DFT results

| formula | symmetry | system | theory | remark | result | measured |
|---|---|---|---|---|---|---|
| Cs2AuBi | #63 | temperature: 600, doping: 19 | a relaxation time of 10 fs in r2SCAN | - | n-type PF_max (600 K, τ = 10 fs) 35.6 μW/(cm K²); maximum p-type power factor at 600 K (τ = 10 fs) 16.0 μW/(cm K²) | - |
| gamma-PdCl2 | - | - | r2SCAN+rVV10 | - | E_f -0.71 eV/atom | PdCl2 (phase not stated): formation enthalpy -198.7 kJ/mol (298 K) |
| LiVO2 | #141 | - | r2SCAN+U | - | largest local moment 1.47 Bohr magnetons; saturation magnetization 0.00 T; energy of the lowest non-ferromagnetic order relative to the ferromagnetic state -42 meV per magnetic atom | - |
| BiPtSe | #198 | - | r2SCAN with spin-orbit coupling | - | r2SCAN mean spin splitting at EF 59 meV | - |
| NaSrLaBr6 | #143 | - | DD-r2SCANH with spin-orbit coupling | - | DD-r2SCANH minimum direct gap minus fundamental gap 0.00 eV | - |
| Na5Li4Ta3S12 | #121 | - | r²SCAN | - | formation energy with respect to competing phases 29 meV per atom | - |
| Cs2CdCl2F2 | #139 | - | r2SCAN+rVV10 | - | magnetic moment per atom 0.00 μB per atom | - |
| Lu5YCu4 | P4mm | - | r²SCAN | the magnetic order is undecided | largest local moment 0.20 Bohr magnetons; saturation magnetization 0.00 T; absolute DOS spin polarization at EF 0.0 %; energy of the lowest non-ferromagnetic order relative to the ferromagnetic state -1 meV per magnetic atom | - |
| AuScS2 | R-3m | - | r2SCAN+rVV10 | - | mass density 5.69 g/cc | - |
| Ba2CdTe3 | Pnma | - | r2SCAN+rVV10 | - | mean atomic volume 37.4 Å3/atom | volume 37.20 Å³/atom (293 K, diffraction) |
| delafossite CuRhO2 | - | - | r²SCAN | - | modulus of rigidity (G) 49 GPa; E 134 GPa | - |
| Ga7Si2P7 | #25 | - | r²SCAN | - | electron density-of-states effective mass 1.23 mₑ; electron effective mass in the lightest direction 0.37 mₑ; m*e along the heaviest axis 0.55 mₑ; splitting between the lowest and next conduction bands at the conduction band minimum 0.46 eV; hole density-of-states effective mass 0.86 mₑ; mh* along the lightest direction 0.23 mₑ | - |
| Mo3SiP5 | #157 | - | r²SCAN | - | mass density 5.35 g/cc; formation energy with respect to competing phases 127 meV per atom; E_coh 4.69 eV/atom; density of states at the Fermi energy 0.29 per eV per atom | - |
| Mo3Se2S4 | C2/c | - | r²SCAN | - | mass density 5.29 g/cc; formation energy with respect to competing phases -1 meV per atom; E_coh 4.65 eV/atom | - |
| MgZrS2 | P4/mmm | - | GGA-PBEsol | - | mass density 4.29 g/cc; density of states at the Fermi energy 0.56 per eV per atom | - |
| LiAg3 | #139 | - | GGA-PBEsol | - | ρ(300 K) 3.4 uOhm cm | - |
| SrTl2In2 | #139 | wavelength: 300, thickness: 10 | GGA-PBEsol | - | chroma 3; α_sol (flat surface) 31 %; visible light transmittance of a film 10 nm thick 17 %; spectral bandwidth of optical hyperbolicity 0.00 eV; reflectance difference between polarizations at 300 nm 7 points | - |
| Si4CN4 | #217 | - | a learned potential, on a structure that the potential relaxed and DFT didn't | - | V_MLIP (MLIP-relaxed geometry, not DFT-relaxed) 11.26 Å3/atom; MLIP formation energy (MLIP-relaxed structure, no DFT relaxation) -0.960 eV/atom; MLIP energy above competing phases (MLIP-relaxed structure, no DFT relaxation) 93 meV per atom | - |
| KBH4 | P3m1 | - | r2SCAN+rVV10 | - | magnetic moment per atom 0.00 μB per atom | - |
| Ca3PtAu4 | #174 | - | r²SCAN | - | mass density 10.35 g/cc; formation energy with respect to competing phases 11 meV per atom; E_coh 4.04 eV/atom; density of states at the Fermi energy 0.30 per eV per atom | - |
| TiMoSn | Pnma | - | r²SCAN | - | E_f -0.11 eV/atom | - |
| R-Nb2O5 | - | - | r2SCAN with independent particles and HSE06's gap, where absorption reaches 1 per μm | by direct transitions alone, 0.89 eV above the indirect gap | optical absorption edge taken at α = 1 μm⁻¹ 4.62 eV | - |
| ordered Hf0.5Zr0.5I2 | #11 | - | r2SCAN+rVV10 | - | mean atomic volume 31.8 Å3/atom | - |
| CoTeSeCl | #12 | - | r2SCAN+rVV10 | - | magnetic moment per atom 0.00 μB per atom | - |